{"formula": "ordered WZr₀.₅Ti₀.₅N₂", "sg": "Cmmm", "case": "at 2 GPa", "xc": "DFT-LDA", "calculated electronic band gap [eV]": 0.00}
{"formula": "SnCuAg₂", "sg": "Pm", "case": "+2.4% axial strain in the [010] direction", "xc": "DFT (PBE)", "first-shell Ag bond distance (max.) [Å]": 3.114, "mean transverse normal strain [%]": -0.923}
{"formula": "ordered BaZr₀.₅Ti₀.₅O₃", "sg": "P4/mmm", "case": "-1.2% (001) biaxial strain", "xc": "DFT (PBEsol)", "a [Å]": 5.695, "lattice constant c [Å]": 4.143, "D_calc [g/cm^3]": 6.300, "average nearest-neighbour interatomic distance [Å]": 2.165, "shortest Zr–X distance (X in the first shell) [Å]": 2.071, "first-shell Zr bond distance (max.) [Å]": 2.079}
{"formula": "Ga2AlAs3", "sg": "P3m1", "case": "-0.75% biaxial strain in the (0001) plane", "xc": "DFT (PBEsol)", "a [Å]": 3.979, "lattice constant c [Å]": 19.69, "D_calc [g/cm^3]": 4.811, "average nearest-neighbour interatomic distance [Å]": 2.443, "shortest Al–X distance (X in the first shell) [Å]": 2.442, "first-shell Al bond distance (max.) [Å]": 2.458}
{"formula": "PbGe₄", "sg": "I4̄m2", "case": "+1.2% (001) biaxial strain", "xc": "SevenNet-l3i5 (machine-learned potential)", "mean atomic volume [Å^3/atom]": 27.6}
{"formula": "orthorhombic perovskite PbBaO₃", "case": "+0.5% axial strain in the [100] direction", "xc": "DFT (PBEsol)", "strain energy [meV per atom]": 0.137, "uniaxial stress (tension positive) [GPa]": 0.769}
{"formula": "Ba₂PTaO₆", "sg": "P4/mmm", "xc": "DFT-LDA", "K0 [GPa]": 156}
{"formula": "Li₈Se₃O", "sg": "Pm3̄m", "xc": "revPBE", "electron effective mass m* [m_e]": 0.43}
{"formula": "Zn₃Zr", "sg": "Pm3̄m", "xc": "DFT (PBE)", "mean atomic volume [Å^3/atom]": 16.9}
{"formula": "CdPbS₂", "sg": "P3m1", "case": "at 4 GPa", "xc": "DFT (PBEsol)", "hole effective mass (harmonic mean over directions) [m_e]": 0.582}
{"formula": "Sn₃TiS₄Te₄", "sg": "C2/m", "case": "under +1.8% shear between [100] and [010]", "xc": "DFT (PBEsol)", "density of states N(E) averaged over approximately EF ± 0.4 eV [states/eV per atom]": 0.398, "strain energy [meV per atom]": 0.590, "shear stress component [GPa]": 0.388}
{"formula": "ordered Sn₀.₇₅Si₀.₂₅O₂", "sg": "Cmmm", "case": "at 20 GPa", "xc": "DFT (r2SCAN)", "mean atomic volume [Å^3/atom]": 10.2}
{"formula": "WV₂RuO₁₀", "sg": "Pmn2₁", "case": "+2% (001) biaxial strain", "xc": "DFT (r2SCAN)", "a [Å]": 5.578, "unit-cell parameter b [Å]": 11.88, "lattice constant c [Å]": 6.617, "D_calc [g/cm^3]": 4.141, "average nearest-neighbour interatomic distance [Å]": 1.758, "shortest Ru–X distance (X in the first shell) [Å]": 1.761}
{"formula": "GaAg", "sg": "Pm3̄m", "xc": "LAK", "mean atomic volume [Å^3/atom]": 19.1, "lab value": "volume 15.94 Å³/atom (diffraction)"}
{"formula": "LaInO3", "sg": "R-3c", "case": "+2% uniaxial strain along [0001], other dimensions held", "xc": "MACE-MPA-0 (machine-learned potential)", "strain energy [meV per atom]": 3.167, "uniaxial stress (tension positive) [GPa]": 3.459}
{"formula": "Mg₂AsI", "sg": "R3m", "xc": "DFT-LDA", "modulus of rigidity (Hill average) [GPa]": 9.31, "Hill Young's modulus EH [GPa]": 25.02, "elastic constant C11 [GPa]": 59.65, "elastic constant C12 [GPa]": 32.48, "elastic constant C13 [GPa]": 11.29}